Computed values

r2SCAN predicts that a neutral vacant Rh site in SrRhSn (#129) (24-atom supercell) has a density of states N(E) averaged over approximately EF ± 0.4 eV of 0.677 states/eV per atom.

PBEsol predicts that ordered Ga0.2Al0.8N (#82) has a calculated band gap Eg of 3.3 eV.

r2SCAN+SOC predicts that a neutral vacant Sr site in SrPd2Au4 (#139) (relative to the pure elements, supercell of 28 atoms) has a formation energy E_f of 3.9 eV.

r2SCAN gives S substituting for Se (next to 2 Ti and 1 Zr) in a sheet of ordered Hf0.25Zr0.25Ti0.5Se2 (1 out of 32) a lattice parameter a of 7.363 Å, a unit-cell edge length b of 12.76 Å, a thickness between the outermost atoms of 3.136 Å, an average distance from the dopant site to its 3 nearest neighbors of 2.476 Å and a relative change in area per atom of -0.236 %.

PBEsol predicts that a neutral vacant Ge site (site 11 of 15) in Ge15C (#1) (C-rich environment, 32 atoms per supercell) (remark: doubtful: a label or description may not fit the structure that was computed) has a formation energy E_f of 1.9 eV.

r2SCANh gives Cs2K3CuBi2 (#160) (remark: doubtful: it includes the strain energy of another functional's geometry) a mixing energy relative to Cs5CuBi2 and K5CuBi2 in the R-3m structure of -12.90 meV/atom.

PBEsol predicts that Mn substituting for Fe in filled skutterudite EuFe4Sb12 (1 out of 8) (remark: not the ground state) has a lattice parameter a of 9.083 Å and an average distance from the dopant site to its 6 nearest neighbors of 2.603 Å.

AM05 predicts that Cd substituting for Zn (6-fold site) in ScZn2 (#194) (1 out of 24) (remark: doubtful: it includes the strain energy of another functional's geometry) has a substitution energy of 0.4 eV.

r2SCAN gives a neutral Zn-on-Al antisite in ZnAl (#129) (32-atom supercell) (remark: doubtful) a density of states N(E) averaged over approximately EF ± 0.4 eV of 0.322 states/eV per atom.

SevenNet-l3i5 (machine-learned potential) gives Ag7In3 (C2/m) a ΔHf of 0.0 eV atom⁻¹.

r2SCAN+SOC gives the (11-20) surface of CsNdS2 (#166) (4.2 Å thick film) an IP of 4.8 eV.

HSE06 gives the (001) surface of LaPdSn2 (Cmcm) (4.6 Å film) a workfunction of 4.3 eV.

HISS gives the (100) surface of CaAl2Se4 (#97) (11.2 Å thick film) (remark: doubtful: it includes the strain energy of another functional's geometry) a surface energy γ of 0.2 J m-2.

PBEsol gives Ge substituting for Si in LaRu2Si2N (I4/mmm) (10% Ge) a density of states N(E) averaged over approximately EF ± 0.4 eV of 0.403 states/eV per atom.

HSE06 predicts that In substituting for Sb (next to 1 Au, 2 Pd and 1 Sb) in Pd3AuSb8 (R-3) (1 in 16) has a substitution energy of 0.2 eV.

BEEF-vdW gives CuAl2PSe2 (#22) an electron effective mass m* of 0.20 m0.

revTPSS predicts that the (001) surface of RuAl2 (I4/mmm) (12.6 Å film) has a calculated band gap Eg of 0.0 eV. When bulk RuAl2 (Fddd) is measured, the band gap is 0.3 eV (polycrystal, 95% dense, Arrhenius fit of resistivity above 500 K).

r2SCAN predicts that a neutral vacant C site (site 3 of 3) in Nb2VWC3 (#160) (relative to the pure elements, supercell of 28 atoms) has a formation energy E_f of 2.7 eV.

LDA gives the (11-20) surface of CoCuSn4 (#166) (8.8 Å thick film) (remark: doubtful) a density of states N(E) averaged over approximately EF ± 0.2 eV of 0.429 states/eV per atom.

HSE06 gives P substituting for N (site 3 of 3) in Ti7C2N5 (#166) (P doping level: 20%) a density of states N(E) averaged over approximately EF ± 0.4 eV of 0.303 states/eV per atom.

SCAN+rVV10 gives a neutral vacant Cr site in CrGa3 (#136) (32-atom supercell) a calculated highest occupied to lowest unoccupied eigenvalue gap of 0.048 eV.

BEEF-vdW gives the (100) surface of Ir8Cu (#139) (4.0 Å thick film) a workfunction of 5.1 eV.

HSE03 predicts that Ti4Ir2Co (#166) has a density of states N(E) averaged over approximately EF ± 0.4 eV of 0.537 states/eV per atom, a spin polarization near EF of 21.88 % and a maximum site-projected spin moment of 1.822 Bohr magnetons.

PET-OMAD-S+D3(BJ) (machine-learned potential) predicts that Cs4MgP2 (R-3m) has a Voigt–Reuss–Hill shear modulus of 6.29 GPa, an E_VRH of 16.63 GPa, a single-crystal elastic constant C11 of 25.50 GPa, a single-crystal elastic constant C12 of 10.51 GPa, a single-crystal elastic constant C13 of 9.04 GPa and a single-crystal elastic constant C33 of 31.61 GPa.

mBEEF gives ordered In0.75Ga0.25P0.25Sb0.75 (#160) a density of states N(E) averaged over approximately EF ± 0.4 eV of 0.049 states/eV per atom.

optPBE-vdW predicts that Ti substituting for Nb in NbW5Mo2 (#139) (1 out of 4) has a density of states N(E) averaged over approximately EF ± 0.4 eV of 0.460 states/eV per atom.

r2SCAN gives Cu substituting for Ag (site 1 of 3) in Pd2Ag5 (#12) (1 out of 20) a lattice parameter a of 9.003 Å, a unit-cell edge length b of 4.020 Å, a c of 6.375 Å, an average distance from the dopant site to its 12 nearest neighbors of 2.809 Å and a relative change in volume per atom of -1.106 %.

r2SCAN+rVV10 predicts that MgPd2Ag6 (#12) has a density of states N(E) averaged over approximately EF ± 0.2 eV of 0.267 states/eV per atom.

r2SCAN+SOC gives a neutral vacant Si site (site 7 of 8) in Pt5Ni3Si8 (#6) (32-atom supercell) a density of states N(E) averaged over approximately EF ± 0.4 eV of 0.254 states/eV per atom.

LDA gives Fe substituting for Cd in alpha-CdP2 (1 out of 8) (remark: doubtful: it includes the strain energy of another functional's geometry) a substitution energy of 1.6 eV.

PBEsol+SOC gives the (110) surface of Fe4Al3Si (P4/mmm) (4.0 Å film) a surface energy γ of 2.2 J m-2.

r2SCAN gives the (100) surface of VCr8 (I4/mmm) (8.5 Å film) (remark: doubtful: a missing or small moment may come from starting with too little spin, or none) a workfunction of 4.3 eV.